First-principles data

Calculations on MoW₂ZrSe₈ (space group P6̄m2, hexagonal) with LDA yield a density of electronic states g(E) within roughly 0.4 eV on either side of the Fermi level of 0.196 states/eV per atom.
Calculations on Cr3SiO8 (space group Pmmm) (+2.4% uniaxial strain along [001], other dimensions held) with PBE yield a density of electronic states g(E) within roughly 0.4 eV on either side of the Fermi level of 0.325 states/eV per atom, a spin polarization around the Fermi energy of 99.50 %, a maximum local spin moment of 1.791 Bohr magnetons, an E(ε) − E(0) of 7.359 meV atom⁻¹ and a stress along the uniaxial loading direction (positive for tension) of 10.36 GPa.
With LDA, we obtain for ReMo₂TiTe₈ (space group P6̄m2, hexagonal) a density of electronic states g(E) within roughly 0.4 eV on either side of the Fermi level of 0.434 states/eV per atom.
With PBE+rVV10L, we obtain for Fe (space group I4/mmm, tetragonal) a density of electronic states g(E) within roughly 0.4 eV on either side of the Fermi level of 1.273 states/eV per atom and a maximum local spin moment of 1.544 Bohr magnetons. In experiments on Fe (γ (fcc), Fm-3m), the ordered moment is 0.7 μB (for Fe, approximate, metastable γ-Fe at low temperature).
Calculations on Pb₅Ge₁₁ (space group P3m1, trigonal) with PBEsol (remark: doubtful: the k-mesh, or the interpolation on it, may be too coarse) yield a density of electronic states g(E) within roughly 0.4 eV on either side of the Fermi level of 0.231 states/eV per atom.
With PBE, we obtain for ZrNb2N3 (space group C2/m) a density of electronic states g(E) within roughly 0.4 eV on either side of the Fermi level of 0.334 states/eV per atom.
Calculations on orthorhombic Cu₃LaBa₂O₇ with PBEsol (remark: doubtful) yield a density of electronic states g(E) within roughly 0.4 eV on either side of the Fermi level of 0.365 states/eV per atom.
With PBE, we obtain for Ni5Au7AgSb3 (space group Amm2) a density of electronic states g(E) within roughly 0.4 eV on either side of the Fermi level of 0.645 states/eV per atom.
With PBEsol, we obtain for TaSiC₂ (space group P3m1, trigonal) (P3m1 ordered phase, 12% dissimilar pairs) a density of electronic states g(E) within roughly 0.4 eV on either side of the Fermi level of 0.225 states/eV per atom and a ΔE relative to the P63mc configuration of -130.0 meV atom⁻¹.
Calculations on orthorhombic W₂C with r2SCAN+SOC yield a density of electronic states g(E) within roughly 0.4 eV on either side of the Fermi level of 0.455 states/eV per atom.
With PBEsol, we obtain for TaW2MoS8 (space group Pmm2) (+2.4% uniaxial strain along [100], other dimensions held) a density of electronic states g(E) within roughly 0.4 eV on either side of the Fermi level of 0.214 states/eV per atom.
Calculations on Ir3Ni2Si10 (space group I4/mmm) with AM05 yield a density of electronic states g(E) within roughly 0.4 eV on either side of the Fermi level of 0.249 states/eV per atom.
With PBEsol, we obtain for Ta4Co7Cu (space group C2/m) (+1% biaxial strain in the (100) plane) a density of electronic states g(E) within roughly 0.4 eV on either side of the Fermi level of 1.352 states/eV per atom, an E(ε) − E(0) of 3.626 meV atom⁻¹ and a mean in-plane stress σ∥ (positive = tensile) of 4.877 GPa.
With LDA, we obtain for Ti₈CN₃ (space group C222, orthorhombic) (+1.2% isotropic strain within the (001) plane) a density of electronic states g(E) within roughly 0.4 eV on either side of the Fermi level of 0.504 states/eV per atom, an E(ε) − E(0) of 3.341 meV atom⁻¹ and a mean in-plane stress σ∥ (positive = tensile) of 3.652 GPa.
With PBEsol, we obtain for CCTO (Ti₄Cu₃CaO₁₂) (+1.5% isotropic strain within the (111) plane) a density of electronic states g(E) within roughly 0.4 eV on either side of the Fermi level of 0.168 states/eV per atom, a spin polarization around the Fermi energy of 1.74 %, a maximum local spin moment of 0.537 Bohr magnetons, an E(ε) − E(0) of 4.829 meV atom⁻¹ and a mean in-plane stress σ∥ (positive = tensile) of 5.368 GPa. Measurements on Ti4Cu3CaO12 (Im-3) find an ordered moment of 0.796 μB (for Cu, at 2 K, by neutron diffraction, on a single crystal).
With PBE, we obtain for RuCoIr2Si8 (space group P2/m) (+1.5% uniaxial strain along [010]) a density of electronic states g(E) within roughly 0.4 eV on either side of the Fermi level of 0.443 states/eV per atom, an E(ε) − E(0) of 0.553 meV atom⁻¹ and a stress along the uniaxial loading direction (positive for tension) of 0.725 GPa.
With PBE, we obtain for In₆PAs₃Sb₂ (space group P3m1, trigonal) a density of electronic states g(E) within roughly 0.4 eV on either side of the Fermi level of 0.477 states/eV per atom.
With LDA, we obtain for ordered Pt₂Ge₀.₅Si₀.₅ (space group Pmc2₁, orthorhombic) a density of electronic states g(E) within roughly 0.4 eV on either side of the Fermi level of 0.213 states/eV per atom.
Calculations on Ti3TaNb2C6 (space group P-6) (on the lattice of V3TaNb2C6) with LDA yield a density of electronic states g(E) within roughly 0.4 eV on either side of the Fermi level of 0.669 states/eV per atom.
With PBE, we obtain for Ni₂CoRuSi₈ (space group R3̄m, rhombohedral) (+1.2% isotropic strain within the (112̄0) plane) a density of electronic states g(E) within roughly 0.4 eV on either side of the Fermi level of 0.290 states/eV per atom, an E(ε) − E(0) of 2.848 meV atom⁻¹ and a mean in-plane stress σ∥ (positive = tensile) of 2.677 GPa.
With PBEsol, we obtain for W₂SeS₆O₃ (space group Cmmm, orthorhombic) a density of electronic states g(E) within roughly 0.4 eV on either side of the Fermi level of 0.467 states/eV per atom.
Calculations on Nb₅TiC₃N₃ (space group Cm, monoclinic) (-1.6% isotropic strain within the (010) plane) with PBE yield a density of electronic states g(E) within roughly 0.4 eV on either side of the Fermi level of 0.386 states/eV per atom, an E(ε) − E(0) of 10.55 meV atom⁻¹ and a mean in-plane stress σ∥ (positive = tensile) of -9.795 GPa.
With r2SCAN, we obtain for Ga₇SbAs₈ (space group Pm, monoclinic) a density of electronic states g(E) within roughly 0.4 eV on either side of the Fermi level of 0.152 states/eV per atom.
Calculations on NbMoN2 (space group Cm) with PBEsol yield a density of electronic states g(E) within roughly 0.4 eV on either side of the Fermi level of 0.378 states/eV per atom.